First-principles data

Ge3Ir3PdSi (space group Pm, no. 6) by PBE -> formation energy per atom -0.39 eV atom⁻¹
Pb2Zr2N3F3 (space group Pmmm), at 15 GPa by PBE -> calculated VBM–CBM gap 0.00 eV
AlGa2In2N5 (space group R3m, no. 160) by SevenNet-0 (machine-learned potential) -> V/N 10.9 Å^3/atom
CHfSiSn (space group P3m1, no. 156), at the lattice parameters of GeSiCSn by r2SCAN -> density of states at the Fermi level 0.498 states/eV per atom
O6SnSr2Zr (space group P4/mmm, no. 123), under 8 GPa pressure by r2SCAN -> V/N 13.3 Å^3/atom
Hf2N5Ti3 (space group C2/m, no. 12), uniaxial ε_[001] = +2.25%, ε_⊥ = 0 by r2SCAN -> calculated VBM–CBM gap 0.00 eV
FH2Sc (space group P4/mmm, no. 123) by PBEsol -> V/N 15.0 Å^3/atom
zinc-blende AlP by PBE+D3(BJ) -> V/N 20.2 Å^3/atom
Fe2CoPd (space group P4/mmm), -0.8% uniaxial strain along [100] by MACE-MPA-0 (machine-learned potential) -> total energy per atom referenced to zero strain 0.258 meV atom⁻¹, stress along the uniaxial loading direction (positive for tension) -0.816 GPa
NiSi (space group F-43m, no. 216) by LDA (remark: doubtful: it includes the strain energy of another functional's geometry) -> relative energy vs. the Pnma polymorph 841.7 meV atom⁻¹
cubic perovskite CoO3Sr (space group Pm-3m, no. 221), (001) biaxial strain, ε_∥ = -2.4%, ε_⊥ = 0 by PET-OMat-S (machine-learned potential) -> total energy per atom referenced to zero strain 12.21 meV atom⁻¹, average in-plane stress (tensile positive) -7.477 GPa
Al2GaSb4Sc (space group P4/mmm, no. 123) by r2SCAN -> softest optical mode frequency at q = 0 (negative if unstable) 21.98 1/cm
rutile FeF2 (space group P42/mnm) by WC -> maximum local spin moment 3.486 Bohr magnetons; vs measured: ordered moment = 4 μB (for Fe, 23 K)
Y2Zr2O7 (space group Fd-3m), -1.6% biaxial strain in the (001) plane by r2SCAN+rVV10 (remark: doubtful) -> hole effective mass m_h* harmonically averaged over directions 0.847 m0
MoReTe4 (space group Cm, no. 8) by optB88-vdW -> mean density of states in a window of roughly ±0.2 eV centred on E_F 0.438 states/eV per atom
YAlN2 (space group P4/mmm) by MACE-MPA-0 (machine-learned potential) -> formation energy per atom -1.03 eV atom⁻¹
CdMg2O4Zn (space group P3m1, no. 156), P3m1 ordering, 10% unlike pairs by MACE-MPA-0 (machine-learned potential) -> formation energy per atom -2.03 eV atom⁻¹
GaSb (space group P4/mmm, no. 123) by r2SCAN -> mean density of states in a window of roughly ±0.2 eV centred on E_F 0.514 states/eV per atom
Ge5Si3 (space group P3m1) by HSE03 -> calculated minimum direct band gap 0.809 eV
Bi2Ca2OSr2 (space group Imm2, no. 44) by PBEsol -> hole effective mass m_h* harmonically averaged over directions 0.183 m0, shear modulus (VRH average) 25.55 GPa, Young's modulus E in the Hill approximation 63.00 GPa
rock-salt InN by GFN1-xTB (tight binding) -> shear modulus (VRH average) 73.04 GPa, Young's modulus E in the Hill approximation 183.7 GPa, C11 292.4 GPa, C12 42.86 GPa, C44 50.25 GPa, VRH Poisson's ratio 0.257
BiO6Pb2Ta (space group Pmm2, no. 25) by r2SCAN -> effective mass of electrons 0.56 m0
Hf2O6Zr (space group C222, no. 21) by MACE-MPA-0 (machine-learned potential) (remark: without LO-TO splitting) -> highest phonon wavenumber at q = 0 (without LO–TO splitting) 887 1/cm
Ag2GePbTe4 (space group Ama2, no. 40), biaxially strained by -2.4% in the (001) plane by AM05 -> V/N 30.0 Å^3/atom
Cd2Mg2SSeTe2 (space group Pmm2, no. 25), biaxially strained by -1% in the (001) plane by PBE (remark: doubtful) -> hole effective mass m_h* harmonically averaged over directions 0.313 m0
stannite Cu2CdSnSe4 (space group I-42m) by r2SCAN -> V/N 24.6 Å^3/atom; vs measured: volume = 24.26 Å³/atom (diffraction)
C2N2S2Sr (space group C2/c, no. 15) by PBEsol -> V/N 18.5 Å^3/atom; vs measured: volume = 19.12 Å³/atom (diffraction)
BGaN4Y2 (space group P3m1, no. 156) by PBEsol (remark: without LO-TO splitting) -> highest phonon wavenumber at q = 0 (without LO–TO splitting) 1129 1/cm
OTl2, 2D slab, +1.5% in-plane biaxial strain by PBE -> EA 3.57 eV
MnP-type TeZr by PBEsol -> mean density of states in a window of roughly ±0.2 eV centred on E_F 0.411 states/eV per atom
Na3LiFe4S8 (space group P1) by PBE -> V/N 22.3 Å^3/atom
Ba2NbO6Ti (space group P4/mmm, no. 123) by PBEsol -> C33 333.3 GPa, C44 102.9 GPa